When cubic perovskite SrMnO3 is calculated with harmonic phonons (r2SCAN+U, with PBE+U's Born charges), the lowest optical phonon at Γ (negative if imaginary) by r2SCAN+U is 181 cm⁻¹, the highest phonon at Γ without the LO shift by r2SCAN+U is 500 cm⁻¹, the lowest phonon among the waves that double the cell (negative if imaginary) by r2SCAN+U is 31 cm⁻¹, the most imaginary phonon (negative, or 0 if there is none) by r2SCAN+U is 0 cm⁻¹, the top of the phonon spectrum by r2SCAN+U is 796 cm⁻¹ and the mean phonon frequency by r2SCAN+U is 327 cm⁻¹. In experiments on it, the highest zone-centre phonon is 508 cm⁻¹ (polycrystal, 95.8% dense, 80 K, Raman). When Ruddlesden-Popper Sr2CoO4 is calculated with r2SCAN+U, harmonic, the lowest optical phonon at Γ (negative if imaginary) by r2SCAN+U is 124 cm⁻¹, the highest phonon at Γ without the LO shift by r2SCAN+U is 541 cm⁻¹, the lowest phonon among the waves that double the cell (negative if imaginary) by r2SCAN+U is -266 cm⁻¹, the most imaginary phonon (negative, or 0 if there is none) by r2SCAN+U is -266 cm⁻¹ and the top of the phonon spectrum by r2SCAN+U is 584 cm⁻¹.